Measurements on unstrained HgSe (F-43m) find a highest zone-centre phonon of 133 cm⁻¹ (90 K, Raman scattering).
Task: estimate the PET-OMAD-S (machine-learned potential) result for zinc blende mercuric selenide (space group F-43m) ((001) biaxial strain, ε = +3%) (remark: without LO-TO splitting).
Answer: maximum zone-center phonon frequency (no LO-TO splitting) 124 1/cm

Task: estimate the MACE-MPA-0 (machine-learned potential) result for Ru4PbSi3 (space group R3) (remark: without LO-TO splitting).
Answer: maximum zone-center phonon frequency (no LO-TO splitting) 395 1/cm

Task: estimate the PET-OMat-S (machine-learned potential) result for Co3Ni3Cd2N2 (space group P4mm) (remark: without LO-TO splitting).
Answer: maximum zone-center phonon frequency (no LO-TO splitting) 581 1/cm

Q: What does PBEsol give for defect chalcopyrite mercury selenogallate (uniaxial strain ∥ [001]: +1.5%, transverse dimensions constant) (remark: without LO-TO splitting)?
A: The maximum zone-center phonon frequency (no LO-TO splitting) is 251 1/cm.

Task: estimate the LDA result for GePbC2 (space group P-6m2) (remark: without LO-TO splitting).
Answer: maximum zone-center phonon frequency (no LO-TO splitting) 792 1/cm

Q: What does PET-OMat-S (machine-learned potential) give for CoCu (space group P4/nmm) (remark: without LO-TO splitting)?
A: The maximum zone-center phonon frequency (no LO-TO splitting) is 274 1/cm.

Task: estimate the PBEsol result for tantalum monocarbide (TaC) (space group P6_3/mmc) (remark: without LO-TO splitting).
Answer: maximum zone-center phonon frequency (no LO-TO splitting) 712 1/cm

Task: estimate the MEAM (force field) result for MnFe3 (space group Pm-3m) (remark: without LO-TO splitting).
Answer: maximum zone-center phonon frequency (no LO-TO splitting) 218 1/cm

Q: What does PBEsol give for Ba2TiPbO6 (space group P4mm) (remark: without LO-TO splitting)?
A: The maximum zone-center phonon frequency (no LO-TO splitting) is 708 1/cm.

Q: What does LDA give for WMoO4 (space group P-6m2) (uniaxial strain ∥ [1-100]: +1%, transverse dimensions constant) (remark: without LO-TO splitting)?
A: The maximum zone-center phonon frequency (no LO-TO splitting) is 738 1/cm.

In experiments on unstrained BaTiO3 (P4mm), the highest zone-centre phonon is 515 cm⁻¹ (single crystal, Raman).
Q: What does rigid-ion Morse (force field) give for 6H-barium titanium oxide (+2% uniaxial deformation along [1-100]) (remark: without LO-TO splitting)?
A: The maximum zone-center phonon frequency (no LO-TO splitting) is 813 1/cm.

Q: What does PBEsol give for Ba2TiSnO6 (space group Amm2) (+1.6% uniaxial deformation along [100]) (remark: without LO-TO splitting)?
A: The maximum zone-center phonon frequency (no LO-TO splitting) is 674 1/cm.

Task: estimate the SevenNet-0 (machine-learned potential) result for HfZrN2 (space group P4/mmm) (remark: without LO-TO splitting).
Answer: maximum zone-center phonon frequency (no LO-TO splitting) 370 1/cm

Measurements on AgInTe2 (I-42d) at ambient pressure find a highest zone-centre phonon of 168 cm⁻¹ (far-infrared reflectivity).
Q: What does PBE+D3(BJ) give for silver indium ditelluride (AgInTe2) (space group P-4m2) (1.5 GPa) (remark: without LO-TO splitting)?
A: The maximum zone-center phonon frequency (no LO-TO splitting) is 180 1/cm.

Q: What does PBE+D3 give for MgZnO2 (space group Cmmm) (+1.6% biaxial strain in the (001) plane) (remark: without LO-TO splitting)?
A: The maximum zone-center phonon frequency (no LO-TO splitting) is 588 1/cm.

Q: What does PBEsol give for zirconium nickel stannide half-Heusler ((001) biaxial strain, ε = -1%) (remark: without LO-TO splitting)?
A: The maximum zone-center phonon frequency (no LO-TO splitting) is 237 1/cm.